Computed values

| formula | symmetry | system | experimental value | functional | remark | result |
|---|---|---|---|---|---|---|
| Cs2AgInCl6 | I4/mmm | Te incorporated on the Cl sublattice (Te_Cl), 1 in every 18 substituted | - | r²SCAN | - | unit-cell edge length a 7.505 Å; cell parameter along the c axis 10.61 Å; mean dopant–neighbour distance over the 2 closest atoms 2.798 Å; relative change in mean atomic volume 2.764 % |
| Na<sub>2</sub>Ta<sub>2</sub>SeS<sub>3</sub> | P3m1 | - | - | HSE | doubtful: it includes the strain energy of another functional's geometry | ΔE<sub>f</sub> -1.27 eV atom⁻¹ |
| YScIr | P31m | - | - | HSE | - | density of states within about 0.4 eV of the Fermi energy 0.853 states/eV per atom |
| YIn<sub>3</sub>N<sub>4</sub> | Pm-3m | neutral point defect V<sub>N</sub> (next to 6 In), 32-atom supercell | - | r²SCAN | - | avg. 1NN radial relaxation around the defect (+ outward, − inward) 0.037 Å; maximum host-atom displacement Δr<sub>max</sub> 0.037 Å |
| Ge<sub>2</sub>Si<sub>3</sub> | I-4m2 | neutral point defect V<sub>Ge</sub> (next to 2 Ge and 2 Si), silicon-rich, 50 atoms/cell | - | MACE-MPA-0 (machine-learned potential) | - | E<sub>f</sub> 2.15 eV |
| PbMn<sub>2</sub>Cl<sub>6</sub> | P-31m | (11-20)-oriented surface, slab thickness = 12.9 Å | - | GGA-PBEsol | - | valence band maximum below the vacuum level 5.78 eV |
| hexagonal yttrium indate | P6<sub>3</sub>cm | - | band gap = 3.8 eV (powder, diffuse reflectance edge) | DD-RSH-CAM | - | theoretical widest gap in the density of states around E<sub>F</sub> 4.759 eV; theoretical energy gap between occupied and unoccupied states 4.759 eV |
| MgBeZnTe3 | P3m1 | - | - | GGA-PBEsol | without LO-TO splitting | maximum zone-center phonon frequency (no LO-TO splitting) 459 cm⁻¹ |
| Mo4Ge3Si5 | P4mm | - | - | HSEsol | - | density of states within about 0.4 eV of the Fermi energy 0.076 states/eV per atom |
| Ir<sub>2</sub>CoGe<sub>4</sub> | - | slab model of the (110) surface, slab thickness of about 10 Å, surface indexed in the ordered cell | - | HSEsol | - | density of states within about 0.2 eV of the Fermi energy 0.383 states/eV per atom |
| Rh<sub>2</sub>CoSe<sub>6</sub> | - | slab model of the (100) surface, slab thickness of about 9 Å, surface indexed in the ordered cell | - | GGA-PBEsol | - | work function 4.97 eV |
| Fe<sub>5</sub>Ni<sub>7</sub> | C2/m | (100)-oriented surface, slab thickness = 10.5 Å | - | HSE | doubtful: the cells may be in different spin or electronic states, so their differences needn't come from the stated change | density of states within about 0.2 eV of the Fermi energy 0.196 states/eV per atom; DOS spin polarization near E<sub>F</sub> -4.59 %; maximum local spin moment 3.467 Bohr magnetons |
| SnSi<sub>2</sub>Ge<sub>3</sub> | Pmm2 | neutral point defect Ge<sub>Sn</sub> (site 1 of 2), supercell size: 24 atoms, reference: pure elements | - | GGA-PBEsol | - | E<sub>f</sub> -0.25 eV |
| MgPtIn | F-43m | - | - | PET-OMat-S (machine-learned potential) | - | longitudinal sound velocity v<sub>l</sub> (polycrystalline) 3.468 km/s; v<sub>t</sub> (polycrystal) 1.393 km/s; θ<sub>D</sub> from the mean sound velocity 168.4 K |
| ScRhPtSn | I-4m2 | (100)-oriented surface, slab thickness = 8.4 Å | - | mBEEF | doubtful: it includes the strain energy of another functional's geometry | surface energy 1.45 J/m2 |
| TiTaIr2 | P4/mmm | Mo substituting for Ta, 1 in 8 | - | HISS | doubtful: the cell isn't fully relaxed | density of states within about 0.4 eV of the Fermi energy 0.207 states/eV per atom |
| Pd<sub>2</sub>Cu<sub>3</sub>Ga<sub>8</sub> | Cmmm | - | - | GGA-PBEsol | - | ΔE<sub>f</sub> -0.25 eV atom⁻¹ |
| Pt<sub>5</sub>NiAs | Pmmm | point defect Si<sub>As</sub>, 1/4 substitution | - | PET-OMat-S (machine-learned potential) | - | energy of substitution -1.34 eV |
| Zr<sub>3</sub>Nb<sub>2</sub>N<sub>5</sub> | C2/m | (100)-oriented surface, slab thickness = 18.4 Å | - | HISS | doubtful: it includes the strain energy of another functional's geometry | surface energy 2.61 J/m2 |
| Co<sub>2</sub>ZrSi<sub>2</sub> | I4/mmm | point defect Zn<sub>Co</sub>, 1/10 substitution | - | GGA-PBEsol | - | energy of substitution 1.59 eV |
| yttrium disilicide (YSi<sub>2</sub>) | P6/mmm | point defect Li<sub>Si</sub>, 1/16 substitution | - | HSE | - | energy of substitution -1.29 eV |
| InGa<sub>7</sub>As<sub>2</sub>Sb<sub>6</sub> | P1 | neutral point defect V<sub>Ga</sub> (site 6 of 7), 32-atom supercell | - | r²SCAN | - | avg. 1NN radial relaxation around the defect (+ outward, − inward) -0.226 Å; maximum host-atom displacement Δr<sub>max</sub> 0.384 Å |
| Ni<sub>3</sub>Te<sub>2</sub>Se<sub>4</sub> | C2/m | (010)-oriented surface, slab thickness = 7.3 Å | - | LDA | - | theoretical energy gap 0.00 eV |
| Sc4HfN4 | R-3m | - | - | r2SCAN+SOC | - | density of states within about 0.4 eV of the Fermi energy 0.351 states/eV per atom |